Calculated properties

1. TiW2 in P-3m1, No. 164: DFT-LDA density of states within about 0.2 eV of the Fermi level 1.018 states/eV per atom, mean Fermi velocity 3.990 10⁵ m/s
2. wurtzite silicon carbide, under biaxial strain of -1.6% in the (11-20) plane: PBE0 calculated smallest direct gap 5.680 eV [experimental value: unstrained SiC (3C, F-43m): smallest direct gap 5.8 eV (X5v-X1c critical point transition, assigned with band calculation, reflectivity)]
3. cubic zinc sulfide, under biaxial strain of +2% in the (001) plane: Stillinger-Weber (force field) energy relative to the unstrained cell 4.011 meV/atom, mean in-plane stress, positive in tension 1.650 GPa
4. RuWMo2 in Fm-3m, No. 225: DFT (PBEsol) elastic constant C44 117.6 GPa, Drude plasma energy (mean over directions) 7.386 eV, resistivity times mean free path, ρλ (mean over directions) 4.894 10⁻¹⁶ Ω m², Poisson's ratio (Hill average) 0.353, longitudinal speed of sound in a polycrystal 5.689 km/s, transverse speed of sound in a polycrystal 2.714 km/s
5. TaSi3C4 in P3m1, No. 156: r2SCAN meta-GGA formation energy -0.16 eV per atom
6. PbCl2 in Fm-3m: DFT-LDA hole mass (harmonic mean over directions) 1.291 m_e
7. Al3P2N in Cmc21: r2SCAN meta-GGA (remark: doubtful: it includes the strain energy of another functional's geometry) energy of mixing from AlN and AlP in the P63mc structure 121.4 meV/atom
8. Li3As in P63/mmc: DFT (PBE) mean electron effective mass 0.29 electron masses
9. ZnTeO4 in P2/c, No. 13: DFT (PBEsol) bulk modulus 141 GPa
10. NbMoN in P3m1, No. 156: PET-OMat-S (machine-learned potential) shear modulus (Hill average) 79.86 GPa, Young's modulus (Hill average) 214.1 GPa, elastic constant C11 350.2 GPa, elastic constant C12 124.6 GPa, elastic constant C13 170.7 GPa, elastic constant C33 394.4 GPa
11. Al in Fm-3m: DFT (PBE) density of states within about 0.4 eV of the Fermi level 0.406 states/eV per atom, Drude plasma energy (mean over directions) 12.47 eV, resistivity times mean free path, ρλ (mean over directions) 5.003 10⁻¹⁶ Ω m² [experimental value: plasma energy 14.8 eV, product of resistivity and mean free path 7.6 10⁻¹⁶ Ω m² (single crystal, by Fuchs' model, residual resistivity against thickness)]
12. Ti2CGe MAX phase in P63/mmc, No. 194, uniaxial strain ∥ [0001]: +0.75%: MACE-MPA-0 (machine-learned potential) energy relative to the unstrained cell 0.387 meV/atom, uniaxial stress, positive in tension 1.263 GPa
13. ε-dititanium nitride in P42/mnm, No. 136, uniaxial strain ∥ [110]: +2.4%: CHGNet 0.3.0 (machine-learned potential) energy relative to the unstrained cell 4.313 meV/atom, uniaxial stress, positive in tension 4.492 GPa
14. gray tin (tin), under biaxial strain of +1% in the (001) plane: GFN1-xTB (tight binding) (remark: without LO-TO splitting) highest zone-center phonon frequency 213 cm⁻¹ [experimental value: Sn (diamond cubic (alpha-Sn), Fd-3m): highest zone-centre phonon 198 cm⁻¹ (film, 300 K, Raman spectroscopy)]
15. hcp Y in P63/mmc: DFT (PBE) density of states within about 0.2 eV of the Fermi level 1.944 states/eV per atom, mean Fermi velocity 2.592 10⁵ m/s
16. HfZr2N3 in P-3m1: SevenNet-0 (machine-learned potential) elastic constant C44 121.3 GPa, Poisson's ratio (Hill average) 0.337, longitudinal speed of sound in a polycrystal 6.569 km/s, transverse speed of sound in a polycrystal 3.255 km/s, elastic Debye temperature 473.8 K